DFT results

At the MACE-MPA-0 (machine-learned potential) level, CaPtGeSi2 [I4mm, no. 107] shows a C44 of 31.47 GPa, a νH of 0.358, a polycrystalline P-wave velocity of 4.573 km s⁻¹, a shear sound speed (polycrystalline) of 2.152 km s⁻¹ and a Debye temperature from elastic constants of 272.0 K.
According to rMS-RPBEl, the neutral In vacancy (12-fold site) in CaPdIn5 [P4/mmm, no. 123] (vs. pure elements, 28 atoms/cell) (remark: doubtful: it includes the strain energy of another functional's geometry) has a formation enthalpy of 0.94 eV.
At the BEEF-vdW level, a (11-20) film of PtFeO2 (about 8 Å thick (on the ordered crystal's own axes)) shows a N(E) within ~0.2 eV of EF of 0.808 states/eV per atom, an electron spin polarization in an energy window around EF of -21.93 % and a max. atomic spin moment ms of 3.079 μB.
According to BEEF-vdW, the Pd5Al2(001) surface [C2/c, no. 15] (thickness t = 7.1 Å) has a work function Φ of 4.71 eV.
At the DFT-r2SCAN level, In8Al2AsPSb8 [C222] shows an electron effective mass of 0.03 m_e.
According to vdW-DF3-opt1, Ti-site vanadium in Ti2Rh4Ni2B [I4/mmm, no. 139] (sublattice concentration 1/8) has a N(E) within ~0.4 eV of EF of 0.588 states/eV per atom.
According to r2SCAN50, baddeleyite-type TiO2 [P21/c] has a computed largest Eg near the Fermi energy of 7.354 eV and a computed HOMO-LUMO gap of 7.354 eV. In experiments on TiO2 (I41/amd), the band gap is 3.17 eV (powder, 295 K, diffuse reflectance).
At the rVV10 level, TaWSSe3 [P-3m1, no. 164] shows a N(E) within ~0.4 eV of EF of 0.353 states/eV per atom.
At the DFT-r2SCAN level, Sc4GeAsTe2 [P2/m, no. 10] shows an a of 6.931 Å, a lattice constant b of 3.998 Å and a c-axis length of 7.066 Å.
According to DFT-PBEsol, MgCdZn2TeSe3 [Pm, no. 6] (remark: doubtful: the gap is so narrow that the bands may be inverted) has an electron effective mass of 0.08 m_e.
According to r2SCAN+SOC, Cd-site Al in chalcopyrite CdSnAs2 (sublattice concentration 1/8) (remark: doubtful) has a substitutional energy of -0.13 eV.
At the SCAN+rVV10 level, the Pb3SnS4(010) surface [P2_1/m, no. 11] (thickness t = 8.3 Å) shows a valence band maximum below the vacuum level of 4.86 eV.
According to DFT-PBEsol, a neutral Rh vacancy in Ti2Ru3RhAl2 [Pmm2] (32-atom cell) has a N(E) within ~0.4 eV of EF of 0.378 states/eV per atom.
According to DFT-r2SCAN, the Sc4ZrRu5(110) surface [P4/mmm, no. 123] (thickness t = 9.0 Å) has a work function Φ of 4.05 eV.
At the SevenNet-0 (machine-learned potential) level, Te-site Bi (site 4 of 6) in CdHgTe2 [P3m1, no. 156] (sublattice concentration 1/24) shows a substitutional energy of 0.58 eV.
According to DFT-r2SCAN, Ag3Ga2AlS6 [I-4, no. 82] has an electron effective mass of 0.21 m_e.
At the DFT-r2SCAN level, the CsNaSb(100) surface [I4/mmm, no. 139] (thickness t = 10.9 Å) shows a work function Φ of 2.46 eV.
At the DFT-PBEsol level, Si-site Pb in CaIr2Si [I4_1/amd, no. 141] (sublattice concentration 1/8) shows a N(E) within ~0.4 eV of EF of 0.471 states/eV per atom.
According to DFT-HSE06, N-site P in Zr3SnN [Cmcm, no. 63] (sublattice concentration 1/6) has a N(E) within ~0.4 eV of EF of 0.377 states/eV per atom.
According to DFT-HSE06, the Fe2Nb2O7(010) surface [C2/m, no. 12] (thickness t = 12.1 Å) has a computed band gap of 2.46 eV.
At the DFT-HSE06 level, Ga6P2As3Sb [Pmm2, no. 25] shows a computed largest Eg near the Fermi energy of 1.152 eV and a computed HOMO-LUMO gap of 1.152 eV.
According to N12, La4NiPdN4 [Cmmm, no. 65] has an average volume per atom of 17.0 Å³ per atom.
According to DFT-PBEsol, TaNb3N4O4 [Cm, no. 8] (remark: doubtful) has a direction-averaged hole mass mh (harmonic mean) of 1.230 m_e.
At the DFT-HSE06 level, the Ga4Se3Te3(010) surface [Cm, no. 8] (thickness t = 4.0 Å) shows a computed minimum direct band gap of 2.369 eV.
At the DFT (LDA) level, Mg4Zn4SeTe7 [Pmm2, no. 25] shows a heat of formation of -0.63 eV atom⁻¹.
At the r2SCAN+SOC level, the Pt4AuCu(101) surface [P4/mmm, no. 123] (thickness t = 10.7 Å) (remark: doubtful: it includes the strain energy of another functional's geometry) shows a surface energy per unit area of 1.69 J/m^2.
According to PET-OMat-S (machine-learned potential), a neutral Mg-on-Ag antisite in Mg2Au2Ag [P4/mbm, no. 127] (vs. pure elements, 30 atoms/cell) has a formation enthalpy of -0.61 eV.
According to DFT-r2SCAN, Ba-site La in monoclinic BaBiO3 [C2/m, no. 12] (sublattice concentration 1/6) has a computed HOMO-LUMO gap of 0.000 eV.
According to DFT-r2SCAN, Sc8Pt6SnGe [Fmm2, no. 42] has a N(E) within ~0.4 eV of EF of 0.637 states/eV per atom and an energy relative to the composition-weighted average of Sc4Pt3Ge and Sc4Pt3Sn in their Pmm2 forms of 5.647 meV atom⁻¹.
At the vdW-DF2 level, a neutral Ge vacancy (site 3 of 12) in Ge3Si [Pm] (64-atom cell) shows a computed HOMO-LUMO gap of 0.000 eV.
According to DFT-PBEsol, C-site Ge in V2AlC MAX phase [P6_3/mmc, no. 194] (sublattice concentration 1/8) has a N(E) within ~0.4 eV of EF of 0.607 states/eV per atom.
At the BLYP level, NiAg2Cu3Ir [Cm, no. 8] shows a N(E) within ~0.4 eV of EF of 0.908 states/eV per atom.